First-principles data

We ran GFN1-xTB (tight binding) on Ir8Ni [I4/mmm] (-0.75% uniaxial strain along [100]) and found that its mean atomic volume is 15.1 Å³ per atom.
When Cd2Sn2AsSb3 [C2] ((100)-plane biaxial strain: -0.75%) is calculated with PBEsol, the mean atomic volume is 32.4 Å³ per atom.
We ran MACE-MPA-0 (machine-learned potential) on Hf5In11 [P4mm] and found that its mean atomic volume is 22.1 Å³ per atom.
We ran MACE-MPA-0 (machine-learned potential) on BAl4N2P3 [I-4m2] and found that its mean atomic volume is 14.2 Å³ per atom.
We ran r2SCAN on Ta2Mo3C2N3 [P3m1] and found that its mean atomic volume is 10.6 Å³ per atom.
When TiPtSi [P63mc] is calculated with PET-OMat-S (machine-learned potential), the mean atomic volume is 15.6 Å³ per atom.
When tantalum(IV) selenide [Fmm2] ((010)-plane biaxial strain: -2%) is calculated with rVV10, the mean atomic volume is 22.4 Å³ per atom. In the lab, unstrained TaSe2 (P63/mmc) shows a volume of 21.67 Å³/atom (diffraction).
We ran GFN1-xTB (tight binding) on Al3P2As [C2/m] (Immm ordering) and found that its mean atomic volume is 16.9 Å³ per atom.
When CV2 [P-3m1] ((11-20)-plane biaxial strain: -1%) is calculated with HSE06, the mean atomic volume is 10.4 Å³ per atom. In experiments on unstrained CV2 (Pbcn), the volume is 10.99 Å³/atom (diffraction).
We ran r2SCAN on discandium trisulfide [Fddd] ((001)-plane biaxial strain: +1.2%) and found that its mean atomic volume is 21.7 Å³ per atom.
We ran r2SCAN+D3(BJ) on SnPt2Se6 [C2/m] (ε_[010] = +0.5%, uniaxial) and found that its mean atomic volume is 23.4 Å³ per atom.
We ran PBEsol on HfCoSi [Pnma] and found that its mean atomic volume is 14.0 Å³ per atom.
When VCo3 [I4/mmm] is calculated with PBEsol, the mean atomic volume is 10.6 Å³ per atom. As measured, VCo3 (P6/mmm) has a volume of 11.21 Å³/atom (diffraction).
When Mg2Zn5O7 [Imm2] (29% unlike-species pairs, Imm2 ordering) is calculated with rigid-ion Morse (force field), the mean atomic volume is 11.8 Å³ per atom.
When Ba4Co [Fdd2] is calculated with PBEsol, the mean atomic volume is 45.5 Å³ per atom.
When RuPdAs [F-43m] is calculated with AM05, the mean atomic volume is 15.5 Å³ per atom.